First-principles data

Compound & Space group & Functional & Remark & Computed bandgap energy [eV] & expt. \\
\hline
PbMg(CO3)2 & R-3 & HSE06 & - & 5.82 & - \\
Y6WO12 & R-3 & HSE06 & - & 4.70 & - \\
NaLaScSbO6 & Pc & HSE06 & - & 5.73 & - \\
La3Cu3Sb4 & I-43d & HSE06 & - & 0.54 & - \\
sodium monophosphide & P212121 & r²SCAN+rVV10 & - & 1.22 & - \\
NbO(AsO4) & P4/n & HSE06 & - & 4.74 & - \\
aluminum arsenide & - & r2SCAN & - & 1.81 & band gap = 2.2 eV (298 K) \\
Hf3ZrO8 & P2 & r2SCAN & - & 5.11 & - \\
Ba3Cr2Se6 & R-3c & HSE06 & - & 1.66 & - \\
zinc oxide & - & HSE06 & - & 2.51 & band gap = 3.3 eV (adamantine, 300 K) \\
λ-neodymium orthoborate & - & HSE06 & 4f levels left out & 6.42 & - \\
BaTiO3 & Amm2 & HSE06 & - & 3.75 & BaTiO3 (P4mm): band gap = 3.15 eV \\
Na6CdCl8 & Fm-3m & an optimally tuned hybrid with spin-orbit coupling & - & 7.92 & - \\
LiMg2InTe4 & I-42m & G0W0 with spin-orbit coupling & - & 3.03 & - \\
Ce3VO6 & R-3 & r²SCAN+U & - & 0.00 & - \\
Bi4O7 & P-1 & HSE06 & - & 2.16 & band gap = 1.82 eV (powder, UV-vis diffuse reflectance) \\